MN15-L predicts that La2NiS4 (Fmmm, #69) has a largest spin moment on one atom of 1.129 μB.
hybrid DFT (HSE06) gives BaCuSi (P63/mmc) a calculated band gap of 0.00 eV.
MEAM (force field) predicts that MnCoNi2 (Pmmm) (-0.75% biaxial strain in the (001) plane) has a volume of 11.2 Å³ per atom.
GFN1-xTB (tight binding) predicts that MoSnPt3Se10 (P3m1, #156) has a density of states within about 0.4 eV of the Fermi level of 0.562 states/eV per atom.
DFT (LDA) gives Ti3Ru5Al4 (Pmm2, #25) a density of states within about 0.4 eV of the Fermi level of 0.502 states/eV per atom.
r2SCAN+D4 gives C9H3Cl2NO2S (C2/c, #15) (remark: doubtful) a hole mass (harmonic mean over directions) of 5.743 m_e.
DFT (r2SCAN) predicts that Mg4LaGe3 (P4/mmm, #123) has a density of 4.289 g/cm³, a mean distance to the nearest neighbour of 2.750 Å, a lattice constant a of 4.481 Å, a lattice constant c of 8.754 Å and a mean distance from the Ge site to its first shell of neighbours of 2.691 Å.
DFT (PBEsol) predicts that NdMnOTe2 (C2/m, #12) has a density of 7.461 g/cm³, a mean distance to the nearest neighbour of 2.401 Å, a lattice constant a of 11.76 Å, a lattice constant b of 3.970 Å, a lattice constant c of 8.978 Å and a β of the conventional cell of 92.16 °.
LAK gives Mg3P2O8 (Cmce, #64) a calculated band gap of 6.15 eV.
MACE-MPA-0 (machine-learned potential) predicts that TaFe2B (Cmcm, #63) has a bulk modulus of 252 GPa.
DFT (PBEsol) gives Cs2RbTl3I6 (C2/m) (-3.6% biaxial strain in the (001) plane, other dimensions held) a calculated band gap of 2.83 eV.
rev-vdW-DF2 gives Ba2AuAg3Ge4 (P-4m2, #115) (under 1.5 GPa) a density of states within about 0.2 eV of the Fermi level of 0.494 states/eV per atom.
optB88-vdW predicts that Sb4As2SeS2 (P-1, #2) (C2/m ordering) has a density of states within about 0.4 eV of the Fermi level of 0.186 states/eV per atom.
DFT (r2SCAN) predicts that InCr4NiSe8 (F-43m, #216) (uniaxial ε_[001] = +2.25%, ε_⊥ = 0) (remark: doubtful: the run may have ended in a false, metastable or unconverged electronic or spin state) has a density of states within about 0.4 eV of the Fermi level of 0.290 states/eV per atom and an energy relative to the unstrained cell of 1.146 meV/atom.
r2SCAN+D3(BJ) predicts that VSeTe (P-3m1) has a magnetic moment of 0.34 μB per atom.
DFT (r2SCAN) predicts that Rb4PtAs2 (R-3m) (at 4.5 GPa) has a density of states within about 0.2 eV of the Fermi level of 0.906 states/eV per atom.
rev-vdW-DF2 gives P3S3O2 (I4/mmm) a calculated band gap of 0.00 eV.
rev-vdW-DF2 gives PoSbBr (P3m1, #156) a bulk modulus of 27 GPa.
WC gives Ba2ZnB2O6 (R-3m, #166) an electron effective mass of 0.46 electron masses.
DFT (PBEsol) predicts that Ba2ScAgO4 (P4/mmm) has an elastic Debye temperature of 316.0 K.
BEEF-vdW gives Pd8SbP2 (C2/m, #12) ((100)-plane biaxial strain: +1.5%, cell clamped out of plane) a density of states within about 0.4 eV of the Fermi level of 0.420 states/eV per atom.
DFT (r2SCAN) gives Mg3Y4Ga (P4/mmm) a density of states within about 0.2 eV of the Fermi level of 0.868 states/eV per atom.
DFT (PBEsol) gives MoCo7 (P-6m2, #187) a density of states within about 0.2 eV of the Fermi level of 0.909 states/eV per atom, a spin polarisation near the Fermi level of -30.98 %, a shear modulus (Hill average) of 128.5 GPa, a Young's modulus (Hill average) of 331.0 GPa, an elastic constant C11 of 435.2 GPa and an elastic constant C12 of 186.4 GPa.
HSEsol predicts that BaMgIn3 (I-4m2) has a calculated band gap of 0.00 eV.
DFT (r2SCAN) gives FeCoSi (P6_3/mmc, #194) (remark: doubtful) a formation energy of -0.25 eV per atom.
In experiments on KTa0.5Nb0.5O3 (alloy), the band gap is 3.6 eV. DD-r2SCANH gives K2TaNbO6 (Fm-3m, #225) a calculated band gap of 3.71 eV.
DFT (LDA) gives ZrRuSi (Imm2, #44) (remark: doubtful: it includes the strain energy of another functional's geometry) a formation energy of -0.69 eV per atom.
DFT (PBEsol) predicts that Cu2ZnSi2 (C2/m, #12) (using the Ag2ZnSi2 cell parameters) has a density of states within about 0.2 eV of the Fermi level of 0.431 states/eV per atom.
PET-OMat-S (machine-learned potential) gives MnTaMoIr (F-43m, #216) a formation energy of -0.24 eV per atom.
PET-OMat-S (machine-learned potential) gives Sc3Au2In (P4/mmm) a shear modulus (Hill average) of 33.43 GPa, a Young's modulus (Hill average) of 88.67 GPa, an elastic constant C11 of 114.0 GPa, an elastic constant C12 of 69.24 GPa, an elastic constant C13 of 73.39 GPa and an elastic constant C33 of 106.1 GPa.
When Co2FeSi (Fm-3m) is measured, the ordered moment is 2.6 μB (L2_1 full Heusler, for Fe, 300 K, XMCD at L2). vdW-DF predicts that Co2FeSi (Fm-3m) has a density of states within about 0.2 eV of the Fermi level of 1.209 states/eV per atom, a mean Fermi velocity of 1.983 10⁵ m/s, a spin polarisation near the Fermi level of -69.20 % and a largest spin moment on one atom of 2.874 μB.
hybrid DFT (HSE06) predicts that LuBiC3N6 (R3) has a density of 4.633 g/cm³, a mean distance to the nearest neighbour of 1.410 Å, a lattice constant a of 6.475 Å, a lattice constant c of 14.93 Å and a mean distance from the Bi site to its 6 nearest neighbours of 2.494 Å.